Computed values

| Compound | Symmetry | Case | Theory | Result | measured |
|---|---|---|---|---|---|
| Ni2 Pt1 Si4 | R-3m, No. 166 | pressurized to 3 GPa | DFT-r2SCAN | volume per atom 13.3 Å³ per atom | - |
| O8 Ti3 W1 | Immm, No. 71 | - | MS-B86bl | magnetic moment 0.15 μB/atom | - |
| C5 Si3 Ti2 | I-4m2, No. 119 | - | MACE-MPA-0 (machine-learned potential) | lowest zone-center optical phonon frequency (negative if imaginary) 107.3 cm^-1 | - |
| Nb2 Ta1 | C2/m, No. 12 | uniaxial strain ∥ [100]: +1.5%, transverse dimensions constant | DFT-r2SCAN | average distance from each atom to its closest neighbor 2.852 Å; minimum first-shell coordination distance d_min of Ta 2.869 Å; distance from tantalum to the furthest atom in its first coordination sphere 2.898 Å | - |
| As2 Ga1 In3 P1 Sb1 | Cm, No. 8 | - | DFT-HSE06 | calculated E_g (direct) 0.381 eV; hole conductivity effective mass (directional harmonic mean) 0.081 m_e | - |
| Ge5SSe3Te | R3m | - | PET-OMat-S (machine-learned potential) | volume per atom 24.2 Å³ per atom | - |
| Ni2 O6 Pb1 Sn1 | R3, No. 146 | - | r2SCAN+rVV10 | magnetic moment 0.40 μB/atom | - |
| Au4Al3 | I4/mmm | +5.4% shear strain between [110] and [001] | vdW-DF-cx | DOS within ~0.2 eV of E_F 0.168 states/eV per atom | - |
| Ta | Im-3m | - | PET-OMat-S (machine-learned potential) | volume per atom 18.3 Å³ per atom | volume 18.01 Å³/atom (diffraction) |
| Ca1 Ge2 Ir1 | R-3m, No. 166 | - | MACE-MPA-0 (machine-learned potential) | volume per atom 20.2 Å³ per atom | - |
| NiAs-type titanium monoselenide | - | - | DFT-HSE06 | average v_F 3.000 10⁵ m/s | - |
| Na2LaBiS4 | P2/m | - | DFT-PBEsol | total (electronic + ionic) dielectric constant 27.6 | - |